Relaxed structures from a DFT study of interstitial Co in PbZrO3 (Pbam)

They can include metastable forms and reference structures, such as a clean host or a free molecule. Learned potentials proposed many of the starting structures, and made any amorphous part.

A periodic cell (CoO96Pb32Zr32, charge -3), relaxed in r2SCAN:
161
Lattice="0 11.8259 -8.2202 0 -11.8259 -8.2202 -11.8314 0 -8.2202" pbc="T T T"
O -8.875 0.006 -22.409
O -11.788 0.055 -22.209
O -10.525 -1.814 -20.548
Pb -10.614 1.423 -20.498
O -10.228 4.104 -20.548
O -5.906 -0.049 -19.239
O -11.776 0.029 -18.866
O -8.817 -0.046 -18.642
O -11.785 5.948 -18.564
Zr -10.387 -7.383 -18.506
O -11.807 -5.888 -18.548
Zr -10.292 -1.48 -18.494
Zr -10.402 4.45 -18.489
O -9.131 -3.182 -18.395
Zr -4.479 -1.429 -18.433
Zr -7.279 1.34 -18.388
O -5.633 2.774 -18.393
O -8.585 3.145 -18.41
O -11.648 -8.983 -18.179
O -6.094 -2.841 -18.233
O -11.622 2.819 -18.236
Pb -4.23 1.486 -16.657
O -3.842 -1.887 -16.49
Pb -7.349 -1.732 -16.524
Pb -10.612 -10.279 -16.422
Pb -7.668 -7.442 -16.426
O -10.027 -6.981 -16.432
O -7.726 -4.787 -16.447
Pb -10.111 -4.468 -16.408
Pb -4.176 -4.18 -16.395
O -10.643 -1.118 -16.432
O -1.17 1.144 -16.44
Pb -10.613 1.501 -16.447
Pb -7.638 4.2 -16.447
O -9.997 4.697 -16.435
O -7.709 7.083 -16.444
Pb -10.058 7.389 -16.44
O -7.558 1.633 -16.348
Co -6.197 0.308 -15.958
O -11.646 -8.976 -14.68
O -8.711 -8.743 -14.668
O -6.056 -2.895 -14.683
O -11.665 2.844 -14.661
Zr -4.483 -1.37 -14.553
O -9.081 8.727 -14.589
O -9.097 -3.117 -14.5
O -0.255 -2.717 -14.534
O -2.709 3.148 -14.504
Zr -7.459 -10.346 -14.365
Zr -10.384 -7.372 -14.364
Zr -4.485 -7.338 -14.381
Zr -7.348 -4.474 -14.37
Zr -10.326 -1.485 -14.37
Zr -1.513 1.479 -14.371
O -5.76 2.875 -14.352
O -8.684 3.259 -14.389
Zr -10.44 4.467 -14.361
Zr -4.49 4.458 -14.399
Zr -7.334 7.373 -14.4
Zr -10.297 10.363 -14.408
O -11.828 -5.914 -14.338
O -5.894 -5.893 -14.256
O -3.22 -3.181 -14.329
O -2.93 -0.011 -14.297
Zr -7.559 1.522 -14.258
O -11.772 6.01 -14.344
O -5.944 5.89 -14.243
O -2.885 -5.961 -14.123
O -9.012 0.08 -14.085
O -8.897 -5.886 -14.049
O -6.015 0.025 -14.034
O -2.932 5.903 -14.026
O -8.898 5.964 -13.999
Pb -4.151 -4.233 -12.462
Pb -7.665 4.491 -12.465
Pb -7.112 10.386 -12.455
Pb -4.743 -10.33 -12.408
O -4.665 -1.783 -12.365
Pb -1.155 -1.508 -12.416
Pb -10.652 1.395 -12.363
Pb -4.81 1.662 -12.386
Pb -1.81 4.456 -12.402
O -4.592 9.954 -12.366
O -7.251 -9.986 -12.342
O -4.234 -7.69 -12.349
Pb -10.024 -4.446 -12.348
O -7.5 -4.083 -12.324
O -1.547 -4.117 -12.313
O -10.568 -1.842 -12.321
Pb -7.072 -1.499 -12.267
O -1.311 1.838 -12.32
O -10.327 4.145 -12.31
O -4.223 4.082 -12.303
Pb -10.037 7.421 -12.314
O -7.49 7.703 -12.34
Pb -1.803 -7.378 -12.246
O -7.259 1.894 -12.224
Pb -4.174 7.513 -12.212
Pb -7.683 -7.556 -12.142
O -8.896 -5.885 -10.633
O -2.942 -5.896 -10.598
O -5.988 -0.047 -10.572
O -8.847 5.881 -10.647
O -2.901 5.88 -10.6
O -8.911 0.017 -10.463
O -5.966 -5.985 -10.381
O -2.936 0.006 -10.411
O -5.88 5.942 -10.448
O -3.187 8.677 -10.421
O -3.043 -11.729 -10.331
Zr -1.488 -10.33 -10.292
Zr -4.462 -7.35 -10.289
Zr -7.337 -4.479 -10.277
Zr -1.425 -4.439 -10.284
Zr -10.303 -1.479 -10.255
Zr -4.374 -1.412 -10.321
Zr -1.52 1.475 -10.283
Zr -4.475 4.477 -10.253
Zr -7.361 7.34 -10.295
Zr -1.433 7.373 -10.291
O -2.641 -8.612 -10.192
Zr -7.475 1.468 -10.229
O -9.069 -3.095 -10.075
O -3.148 -3.064 -10.071
O -6.1 -2.844 -10.057
O -5.709 2.821 -10.053
O -0.249 9.082 -10.113
O -0.204 -2.791 -10.012
O -2.761 3.065 -9.973
O -8.739 3.067 -9.938
Pb -4.163 -4.332 -8.27
Pb -7.074 -1.519 -8.264
Pb -1.704 -7.386 -8.21
O -4.135 -7.084 -8.22
O -1.8 -4.768 -8.233
Pb -1.233 -1.53 -8.229
O -10.572 -1.18 -8.22
O -4.714 -1.188 -8.245
O -1.157 1.112 -8.223
O -7.101 1.174 -8.198
Pb -4.688 1.584 -8.203
Pb -1.79 4.364 -8.179
O -4.168 4.691 -8.22
O -1.758 7.357 -8.229
Pb -1.324 10.287 -8.215
O -2.792 3.041 -6.476
O -3.13 -3.089 -6.438
O -6.102 -2.827 -6.444
O -0.204 -2.802 -6.435
O -5.72 2.825 -6.382
Zr -1.439 -4.451 -6.17
Zr -4.372 -1.471 -6.164
Zr -1.528 1.452 -6.162
Zr -1.435 7.393 -6.159
O -2.977 0.01 -6.048
O -5.931 -0.017 -5.862
O -0.01 0.011 -5.772
O -1.476 -4.127 -4.144
O -1.336 1.854 -4.121
Pb -1.167 -1.585 -4.024
O -0.001 0.034 -2.443

A periodic cell (CoO96Pb32Zr32, charge -2, atomic moments summing to 0.5 μB), relaxed in r2SCAN:
161
Lattice="0 11.8259 -8.2202 0 -11.8259 -8.2202 -11.8314 0 -8.2202" pbc="T T T"
O -11.763 0.043 -22.351
Pb -10.486 1.402 -20.586
O -10.241 -1.682 -20.548
O -7.933 1.613 -20.536
O -10.205 4.006 -20.544
O -5.861 0.042 -18.837
O -11.708 0.094 -18.745
O -11.792 -5.881 -18.636
O -11.79 5.969 -18.649
Zr -10.426 -7.406 -18.48
Zr -10.284 -1.46 -18.477
Zr -4.385 -1.458 -18.454
Zr -7.441 1.458 -18.53
Zr -10.421 4.441 -18.488
O -8.78 -0.103 -18.409
O -6.165 -2.782 -18.288
O -11.699 -8.978 -18.226
O -9.115 -3.162 -18.247
O -11.725 2.905 -18.174
O -5.814 2.872 -18.227
O -8.766 3.024 -18.149
Pb -10.128 -4.397 -16.451
O -1.184 1.099 -16.463
Pb -10.619 1.46 -16.493
Pb -7.672 4.321 -16.452
O -10.717 10.609 -16.462
Pb -10.612 -10.371 -16.401
Pb -7.66 -7.506 -16.421
O -10.075 -6.996 -16.434
O -7.73 -4.795 -16.436
Pb -7.122 -1.481 -16.403
O -10.72 -1.227 -16.414
O -4.721 -1.174 -16.384
O -7.094 1.14 -16.424
Pb -4.736 1.488 -16.395
O -10.069 4.837 -16.436
O -7.731 7.025 -16.439
Pb -10.13 7.426 -16.419
O -11.682 -8.965 -14.663
O -8.718 -8.756 -14.685
O -6.127 -2.872 -14.682
O -11.682 2.833 -14.654
O -8.723 3.086 -14.679
O -2.799 3.076 -14.678
O -9.117 -3.149 -14.583
O -5.771 2.827 -14.595
O -9.085 8.693 -14.647
O -3.187 -3.102 -14.523
O -0.197 -2.83 -14.536
Zr -10.423 -7.382 -14.391
Zr -4.508 -7.383 -14.404
Zr -7.359 -4.448 -14.391
Zr -10.352 -1.498 -14.382
Zr -7.518 1.433 -14.38
Zr -1.499 1.48 -14.386
Zr -10.429 4.423 -14.394
Zr -4.514 4.45 -14.39
Zr -7.356 7.382 -14.395
Zr -10.278 10.363 -14.398
Zr -7.422 -10.365 -14.329
O -8.937 -0.019 -14.336
O -2.964 0.005 -14.272
O -11.815 -5.881 -14.219
O -5.911 -5.902 -14.198
Zr -4.419 -1.464 -14.192
O -11.815 5.922 -14.239
O -5.916 5.929 -14.232
O -2.921 -5.982 -14.08
O -8.85 -5.978 -13.957
O -11.821 0.009 -13.977
O -5.998 -0.036 -14.003
O -8.873 5.894 -13.957
O -2.931 5.871 -14.012
Pb -7.753 -7.385 -12.354
Pb -4.716 -10.305 -12.332
O -4.25 -7.73 -12.33
Pb -1.813 -7.378 -12.335
Pb -4.196 -4.519 -12.307
Pb -10.055 -4.438 -12.319
O -1.658 -4.176 -12.328
O -7.57 -4.076 -12.326
O -5.025 -2.195 -12.323
O -10.519 -1.869 -12.327
Pb -1.102 -1.711 -12.342
Pb -7.243 -1.539 -12.3
Co -2.803 0.17 -12.329
Pb -10.67 1.446 -12.337
Pb -4.906 1.572 -12.326
O -1.456 1.749 -12.329
O -7.548 1.777 -12.324
O -10.207 4.054 -12.327
O -4.245 4.12 -12.329
Pb -7.753 4.432 -12.341
Pb -1.84 4.478 -12.344
Pb -10.02 7.376 -12.312
Pb -4.143 7.446 -12.321
O -7.557 7.778 -12.328
O -4.584 9.995 -12.326
Pb -7.063 10.301 -12.28
O -8.83 -5.994 -10.69
O -11.81 0.02 -10.678
O -8.86 5.885 -10.7
O -2.904 -5.998 -10.575
O -5.987 -0.024 -10.643
O -2.915 5.862 -10.646
O -5.874 -5.869 -10.458
Zr -4.414 -1.463 -10.456
O -2.938 -0.018 -10.388
O -5.896 5.952 -10.426
Zr -1.546 -10.375 -10.285
Zr -4.513 -7.39 -10.261
Zr -7.358 -4.458 -10.259
Zr -1.433 -4.473 -10.269
Zr -10.353 -1.499 -10.273
O -8.921 -0.036 -10.318
Zr -7.52 1.439 -10.264
Zr -1.495 1.481 -10.275
Zr -4.508 4.456 -10.268
Zr -7.356 7.375 -10.257
Zr -1.45 7.374 -10.267
O -9.135 -3.167 -10.082
O -3.209 -3.127 -10.144
O -0.22 -2.808 -10.124
O -5.784 2.842 -10.059
O -3.239 8.66 -10.059
O -0.286 9.055 -10.079
O -2.844 -8.804 -9.991
O -6.163 -2.843 -9.982
O -8.742 3.071 -9.96
O -2.821 3.054 -9.967
Pb -4.22 -4.319 -8.27
O -4.712 -1.184 -8.274
Pb -4.732 1.5 -8.266
Pb -1.789 -7.47 -8.235
O -4.183 -7.036 -8.215
O -1.794 -4.708 -8.222
Pb -7.11 -1.488 -8.236
Pb -1.28 -1.49 -8.231
O -7.102 1.15 -8.222
O -1.186 1.083 -8.195
Pb -1.78 4.349 -8.22
O -4.183 4.801 -8.225
O -1.794 7.117 -8.215
Pb -1.275 10.338 -8.187
Pb -4.213 7.508 -8.148
O -5.793 2.869 -6.463
O -3.22 -3.155 -6.378
O -6.124 -2.824 -6.399
O -0.274 -2.784 -6.356
O -2.831 3.029 -6.446
Zr -1.453 -4.451 -6.166
Zr -4.392 -1.462 -6.194
O -8.858 -0.018 -6.235
Zr -1.545 1.449 -6.157
Zr -1.436 7.352 -6.167
O -2.86 -0.126 -6.128
O -5.887 0.015 -5.834
O -1.674 -4.084 -4.106
Pb -1.207 -1.482 -4.106
O -1.294 1.857 -4.11
O -2.836 -0.146 -2.077

A periodic cell (CoO96Pb32Zr32, atomic moments summing to 1.1 μB), relaxed in r2SCAN:
161
Lattice="0 11.8259 -8.2202 0 -11.8259 -8.2202 -11.8314 0 -8.2202" pbc="T T T"
O -8.829 -0.02 -22.46
O -11.742 0.042 -22.273
Pb -10.628 1.347 -20.567
O -10.36 -1.781 -20.545
O -10.199 4.061 -20.545
O -5.885 0.01 -18.88
O -11.724 0.061 -18.809
O -11.802 5.938 -18.653
O -11.813 -5.913 -18.636
O -8.804 -0.046 -18.624
Zr -10.404 -7.397 -18.483
Zr -10.262 -1.469 -18.472
Zr -7.433 1.47 -18.493
Zr -10.411 4.437 -18.501
O -11.659 -8.998 -18.223
O -9.07 -3.131 -18.236
O -6.12 -2.807 -18.25
O -5.728 2.82 -18.234
O -11.693 2.869 -18.187
O -8.705 3.068 -18.237
O -1.176 1.092 -16.454
Pb -10.611 -10.315 -16.439
Pb -7.658 -7.452 -16.426
O -10.052 -7.024 -16.428
O -7.695 -4.787 -16.433
Pb -10.085 -4.405 -16.423
Pb -7.141 -1.522 -16.437
O -10.66 -1.179 -16.431
O -4.735 -1.139 -16.437
O -7.09 1.126 -16.443
Pb -10.614 1.5 -16.447
Pb -4.706 1.522 -16.418
Pb -7.656 4.372 -16.446
O -10.048 4.798 -16.44
O -7.694 7.038 -16.437
Pb -10.087 7.418 -16.446
O -10.659 10.644 -16.438
O -11.668 -8.981 -14.667
O -8.693 3.095 -14.67
O -8.69 -8.745 -14.628
O -9.063 -3.112 -14.616
O -3.16 -3.107 -14.602
O -6.098 -2.834 -14.646
O -0.194 -2.818 -14.553
O -11.636 2.806 -14.63
O -5.757 2.839 -14.613
O -2.776 3.075 -14.644
O -9.055 8.708 -14.642
Zr -7.43 -10.356 -14.378
Zr -10.411 -7.384 -14.371
Zr -4.489 -7.386 -14.378
Zr -7.337 -4.454 -14.371
Zr -10.309 -1.495 -14.375
Zr -4.417 -1.488 -14.379
Zr -7.485 1.448 -14.385
Zr -1.499 1.473 -14.403
Zr -10.408 4.431 -14.39
Zr -4.492 4.454 -14.395
Zr -7.333 7.382 -14.384
Zr -10.259 10.353 -14.402
O -8.909 -0.006 -14.288
O -2.927 -0.042 -14.298
O -11.822 -5.907 -14.213
O -5.907 -5.917 -14.223
O -11.826 5.901 -14.233
O -5.9 5.925 -14.233
O -8.863 -5.927 -13.995
O -2.948 -5.933 -14.01
O -5.952 -0.008 -14.015
O -8.861 5.895 -13.98
O -2.94 5.898 -14.006
Pb -4.736 -10.382 -12.327
O -7.236 -9.989 -12.325
O -4.271 -7.758 -12.326
Pb -7.718 -7.388 -12.332
Pb -1.795 -7.394 -12.328
Pb -10.031 -4.456 -12.316
Pb -4.117 -4.453 -12.318
O -7.536 -4.073 -12.325
O -1.654 -4.132 -12.323
O -10.495 -1.852 -12.324
O -4.611 -1.848 -12.324
Pb -1.016 -1.727 -12.333
Pb -7.093 -1.435 -12.302
Co -2.805 0.164 -12.326
Pb -10.638 1.446 -12.348
Pb -4.877 1.638 -12.327
O -7.527 1.774 -12.322
O -1.371 1.754 -12.326
O -10.186 4.052 -12.325
O -4.248 4.12 -12.325
Pb -7.732 4.435 -12.348
Pb -1.816 4.467 -12.337
Pb -10.001 7.367 -12.315
Pb -4.12 7.381 -12.318
O -7.548 7.749 -12.324
O -4.578 9.967 -12.323
Pb -7.088 10.357 -12.315
O -8.854 -5.933 -10.655
O -11.818 0 -10.658
O -8.849 5.883 -10.667
O -2.938 -5.942 -10.636
O -5.938 0.001 -10.631
O -2.927 5.887 -10.641
O -5.892 -5.903 -10.429
O -8.876 -0.039 -10.358
O -2.917 -0.05 -10.353
O -5.879 5.945 -10.414
Zr -1.528 -10.37 -10.281
Zr -4.489 -7.389 -10.275
Zr -7.336 -4.458 -10.276
Zr -1.424 -4.48 -10.253
Zr -10.31 -1.493 -10.274
Zr -4.411 -1.485 -10.268
Zr -7.487 1.455 -10.264
Zr -1.495 1.474 -10.253
Zr -4.492 4.454 -10.258
Zr -7.332 7.377 -10.265
Zr -1.419 7.377 -10.274
Zr -4.377 10.352 -10.273
O -0.203 -2.81 -10.093
O -2.776 -8.754 -10.009
O -9.08 -3.13 -10.041
O -3.172 -3.12 -10.049
O -6.12 -2.813 -10.023
O -5.773 2.849 -10.03
O -8.723 3.068 -9.95
O -2.794 3.06 -9.998
O -3.167 8.704 -10.029
O -0.216 9.021 -10.037
Pb -1.738 -7.463 -8.221
O -4.138 -7.044 -8.217
O -1.775 -4.767 -8.214
Pb -4.179 -4.385 -8.211
Pb -7.142 -1.515 -8.215
Pb -1.223 -1.529 -8.231
O -4.734 -1.146 -8.213
O -7.088 1.118 -8.205
O -1.173 1.09 -8.195
Pb -4.705 1.526 -8.238
Pb -1.739 4.36 -8.227
O -4.14 4.784 -8.215
O -1.773 7.061 -8.215
Pb -4.184 7.442 -8.21
Pb -1.224 10.297 -8.194
O -3.156 -3.111 -6.402
O -6.107 -2.819 -6.399
O -0.204 -2.815 -6.393
O -5.717 2.812 -6.416
O -2.765 3.081 -6.421
Zr -1.42 -4.448 -6.153
Zr -4.381 -1.476 -6.154
Zr -1.533 1.454 -6.152
Zr -1.427 7.344 -6.177
O -2.95 -0.018 -5.999
O -5.895 0.002 -5.768
O -0.001 -0.011 -5.768
O -1.639 -4.085 -4.104
Pb -1.17 -1.465 -4.1
O -1.335 1.843 -4.106
O -2.937 -0.029 -2.21

A periodic cell (CoO96Pb32Zr32, charge +2, atomic moments summing to 1 μB), relaxed in r2SCAN:
161
Lattice="0 11.8259 -8.2202 0 -11.8259 -8.2202 -11.8314 0 -8.2202" pbc="T T T"
O -8.878 -0.045 -22.464
O -10.534 -1.87 -20.553
O -10.207 4.055 -20.555
Pb -10.667 1.438 -20.494
O -8.899 -0.035 -18.684
O -5.824 0.095 -18.727
Zr -10.41 -7.389 -18.497
Zr -10.315 -1.501 -18.494
Zr -7.526 1.446 -18.523
Zr -10.407 4.437 -18.502
O -6.162 -2.78 -18.34
O -11.636 2.799 -18.257
O -5.793 2.876 -18.335
O -8.704 3.086 -18.276
O -11.655 -9.017 -18.25
O -9.091 -3.116 -18.245
Pb -4.69 1.334 -17.013
Pb -10.613 -10.318 -16.469
Pb -7.145 -1.49 -16.473
O -4.727 -1.294 -16.467
O -7.163 1.172 -16.474
Pb -7.651 4.333 -16.459
Pb -7.683 -7.452 -16.419
O -10.034 -7.049 -16.437
O -7.689 -4.76 -16.436
Pb -10.114 -4.408 -16.432
O -10.659 -1.158 -16.439
O -1.149 1.105 -16.448
Pb -10.612 1.516 -16.423
O -10.032 4.753 -16.444
O -7.689 7.039 -16.445
Pb -10.097 7.414 -16.443
O -11.695 -8.97 -14.656
O -8.702 -8.748 -14.627
O -9.103 -3.138 -14.621
O -3.15 -3.122 -14.588
O -6.172 -2.735 -14.555
O -11.629 2.802 -14.627
O -5.709 2.813 -14.574
O -2.96 2.887 -14.607
O -8.644 3.095 -14.607
O -9.084 8.709 -14.645
Zr -7.498 -10.391 -14.385
Zr -10.408 -7.388 -14.378
Zr -4.501 -7.371 -14.376
Zr -7.349 -4.445 -14.387
Zr -10.272 -1.469 -14.387
Zr -4.4 -1.522 -14.395
Zr -7.416 1.455 -14.381
Co -4.322 1.477 -14.426
Zr -1.444 1.455 -14.379
Zr -10.394 4.43 -14.387
Zr -4.5 4.476 -14.365
Zr -7.362 7.362 -14.392
Zr -10.316 10.328 -14.393
O -8.795 -0.065 -14.258
O -3.001 0.048 -14.305
O -11.764 -5.87 -14.241
O -5.882 -5.867 -14.22
O -5.727 0.155 -14.173
O -11.819 5.892 -14.246
O -5.915 5.923 -14.232
O -8.837 -5.934 -13.994
O -2.945 -5.93 -14.004
O -11.81 -0.003 -14.015
O -0.013 -0.026 -14
O -2.896 5.825 -14.033
O -8.872 5.904 -13.992
Pb -4.8 -10.333 -12.444
Pb -1.789 -7.391 -12.366
Pb -10.054 -4.459 -12.359
Pb -4.092 7.379 -12.361
Pb -7.094 10.243 -12.393
O -7.251 -10.048 -12.345
O -4.266 -7.747 -12.336
Pb -7.719 -7.397 -12.334
Pb -4.109 -4.47 -12.335
O -1.603 -4.105 -12.327
O -7.568 -4.028 -12.329
O -10.507 -1.856 -12.335
O -4.623 -1.808 -12.332
Pb -7.076 -1.581 -12.269
Pb -1.143 -1.532 -12.304
Pb -10.679 1.456 -12.34
O -7.261 1.772 -12.306
O -1.304 1.824 -12.324
O -10.198 4.056 -12.328
O -4.29 4.128 -12.302
Pb -7.72 4.398 -12.336
Pb -10.051 7.342 -12.33
O -7.578 7.79 -12.339
O -4.624 9.995 -12.347
Pb -1.797 4.43 -12.247
Pb -4.702 1.553 -11.813
O -8.861 -5.929 -10.676
O -0.018 -0.021 -10.654
O -8.872 5.901 -10.667
O -2.929 -5.954 -10.646
O -2.939 5.886 -10.632
O -5.894 -5.874 -10.459
O -5.917 0.006 -10.546
O -0.002 -5.933 -10.39
O -8.914 -0.017 -10.385
O -3.015 0.038 -10.427
O -5.919 5.941 -10.411
O 0 5.893 -10.428
Zr -4.505 -7.356 -10.294
Zr -7.363 -4.463 -10.275
Zr -1.421 -4.469 -10.274
Zr -10.328 -1.5 -10.271
Zr -4.378 -1.507 -10.268
Zr -7.524 1.433 -10.272
Zr -1.521 1.455 -10.265
Zr -4.499 4.511 -10.253
Zr -7.372 7.378 -10.276
Zr -1.41 7.363 -10.277
Zr -4.381 10.27 -10.311
O -3.161 -3.13 -10.059
O -6.157 -2.784 -10.094
O -5.685 2.786 -10.073
O -2.777 3.08 -10.072
O -3.162 8.666 -10.086
O -2.828 -8.795 -10
O -9.081 -3.108 -10.02
O -0.219 -2.818 -10.04
O -8.684 3.095 -10.019
O -0.208 9.001 -10.029
Pb -1.794 -7.442 -8.273
O -4.146 -7.029 -8.222
O -1.797 -4.799 -8.219
Pb -4.179 -4.41 -8.218
Pb -7.147 -1.532 -8.217
Pb -1.206 -1.531 -8.199
O -4.732 -1.217 -8.22
O -10.685 -1.137 -8.22
O -1.174 1.128 -8.218
O -7.115 1.171 -8.215
Pb -1.741 4.368 -8.212
O -4.133 4.782 -8.207
O -1.794 7.046 -8.22
Pb -4.158 7.421 -8.207
Pb -1.232 10.304 -8.225
Pb -4.741 1.473 -8.134
O -3.184 -3.159 -6.363
O -6.157 -2.794 -6.353
O -0.219 -2.808 -6.393
O -5.732 2.818 -6.358
O -2.77 3.083 -6.407
O -0.202 8.994 -6.414
Zr -1.408 -4.473 -6.168
Zr -4.375 -1.485 -6.179
Zr -1.533 1.458 -6.163
Zr -1.407 7.357 -6.164
O -2.94 -0.03 -6.033
O -5.885 0.02 -5.867
Pb -1.132 -1.5 -4.164
O -1.625 -4.121 -4.115
O -1.331 1.821 -4.114
O -0.015 -0.018 -2.452
O -2.99 -0.006 -2.117
Zr -1.517 1.44 -2.07

A periodic cell (CoO96Pb32Zr32, charge +4, atomic moments summing to 1 μB), relaxed in r2SCAN:
161
Lattice="0 11.8259 -8.2202 0 -11.8259 -8.2202 -11.8314 0 -8.2202" pbc="T T T"
O -8.85 -0.079 -22.443
O -10.556 -1.86 -20.554
O -10.21 4.069 -20.549
Pb -10.659 1.46 -20.408
O -9.004 0.058 -18.672
O -5.898 0.058 -18.697
Zr -10.415 -7.377 -18.492
Zr -10.332 -1.51 -18.494
Zr -7.559 1.447 -18.525
Zr -10.406 4.45 -18.495
O -3.13 0.122 -18.434
O -6.093 -2.84 -18.266
O -11.584 2.754 -18.305
O -5.707 2.787 -18.298
O -8.649 3.144 -18.293
O -9.038 -3.049 -18.21
Pb -4.762 1.188 -17.03
Pb -10.597 -10.324 -16.485
Pb -7.199 -1.527 -16.493
O -4.772 -1.177 -16.454
O -7.152 1.167 -16.465
Pb -7.651 4.374 -16.451
Pb -10.112 7.432 -16.454
Pb -7.68 -7.434 -16.41
O -10.031 -7.048 -16.433
O -7.699 -4.774 -16.435
Pb -10.112 -4.414 -16.439
O -10.677 -1.135 -16.437
O -1.136 1.123 -16.437
Pb -10.624 1.511 -16.404
O -10.027 4.751 -16.442
O -7.686 7.049 -16.441
O -11.749 -8.919 -14.66
O -8.727 -8.748 -14.62
O -9.119 -3.138 -14.613
O -3.137 -3.077 -14.618
O -6.179 -2.715 -14.585
O -11.648 2.815 -14.611
O -5.681 2.789 -14.575
O -3.059 2.786 -14.611
O -8.646 3.105 -14.603
O -9.1 8.704 -14.632
Co -4.371 1.493 -14.459
Zr -7.515 -10.371 -14.382
Zr -10.406 -7.381 -14.37
Zr -4.507 -7.374 -14.37
Zr -7.356 -4.444 -14.394
Zr -4.43 -1.561 -14.389
Zr -10.285 -1.468 -14.388
Zr -7.476 1.464 -14.367
Zr -1.389 1.472 -14.376
Zr -10.403 4.432 -14.38
Zr -4.474 4.521 -14.359
Zr -7.37 7.361 -14.389
Zr -10.326 10.33 -14.398
O -11.739 -5.829 -14.258
O -8.796 -0.072 -14.273
O -3.09 0.137 -14.336
O -11.817 5.905 -14.259
O -5.876 -5.848 -14.22
O -5.69 0.237 -14.188
O -5.91 5.926 -14.224
O -8.832 -5.928 -13.99
O -2.977 -5.899 -14.004
O -11.82 0.008 -14.017
O -0.052 -0.043 -14.013
O -2.896 5.824 -14.023
O -8.874 5.91 -13.988
Pb -7.115 10.277 -12.496
Pb -4.811 -10.304 -12.44
Pb -10.063 -4.449 -12.389
Pb -10.061 7.353 -12.386
Pb -4.091 7.387 -12.382
O -7.255 -10.045 -12.331
O -4.292 -7.73 -12.319
Pb -7.714 -7.38 -12.314
Pb -1.812 -7.434 -12.327
Pb -4.134 -4.525 -12.344
O -1.597 -4.104 -12.329
O -7.556 -4.029 -12.333
O -10.531 -1.841 -12.335
O -4.648 -1.764 -12.344
Pb -1.149 -1.537 -12.321
Pb -10.708 1.475 -12.299
O -7.264 1.783 -12.312
O -1.324 1.847 -12.327
O -10.216 4.077 -12.321
O -4.297 4.106 -12.308
Pb -7.723 4.413 -12.292
O -7.591 7.792 -12.335
O -4.608 10.027 -12.339
Pb -7.106 -1.611 -12.222
Pb -1.771 4.42 -12.162
Pb -4.72 1.548 -11.792
O -8.896 -5.891 -10.669
O -0.083 -0.05 -10.654
O -8.927 5.947 -10.659
O -2.999 -5.895 -10.637
O -5.948 0.017 -10.561
O -3.001 5.941 -10.624
O -3.105 0.128 -10.453
O -5.946 -5.933 -10.437
O -8.968 0.033 -10.378
O -0.064 5.839 -10.422
O -5.978 5.892 -10.416
Zr -1.53 -10.366 -10.252
Zr -4.492 -7.36 -10.257
O -0.108 -6.015 -10.315
Zr -7.369 -4.465 -10.274
Zr -1.435 -4.449 -10.289
Zr -10.346 -1.501 -10.273
Zr -4.393 -1.503 -10.276
Zr -7.542 1.445 -10.269
Zr -1.53 1.46 -10.264
Zr -4.507 4.518 -10.261
Zr -7.381 7.385 -10.284
Zr -1.418 7.371 -10.27
Zr -4.423 10.234 -10.319
O -6.152 -2.776 -10.124
O -5.658 2.76 -10.087
O -2.735 3.139 -10.107
O -2.758 -8.705 -10.029
O -9.046 -3.061 -10.015
O -3.126 -3.067 -10.042
O -0.189 -2.846 -10.021
O -11.621 2.775 -10.048
O -8.658 3.14 -10.044
O -3.116 8.733 -10.045
O -0.168 8.959 -9.98
Pb -1.719 -7.354 -8.315
O -4.125 -7.011 -8.204
O -1.817 -4.797 -8.217
Pb -4.173 -4.395 -8.236
Pb -7.163 -1.523 -8.219
Pb -1.218 -1.52 -8.2
O -4.745 -1.214 -8.227
O -10.681 -1.113 -8.217
O -7.135 1.184 -8.214
O -1.186 1.165 -8.221
Pb -1.741 4.371 -8.194
O -4.145 4.771 -8.209
O -1.802 7.015 -8.216
Pb -4.154 7.385 -8.217
Pb -1.238 10.296 -8.231
Pb -4.753 1.465 -8.116
O -3.208 -3.166 -6.356
O -0.249 -2.781 -6.386
O -2.783 3.096 -6.376
O -0.202 8.99 -6.425
O -6.194 -2.76 -6.321
O -5.745 2.817 -6.334
Zr -1.409 -4.469 -6.162
Zr -4.376 -1.474 -6.184
Zr -1.54 1.467 -6.156
Zr -1.413 7.356 -6.165
O -2.943 -0.028 -6.056
O -5.899 0.025 -5.873
Pb -1.143 -1.495 -4.209
O -1.628 -4.112 -4.11
O -1.354 1.818 -4.096
O -0.084 -0.049 -2.432
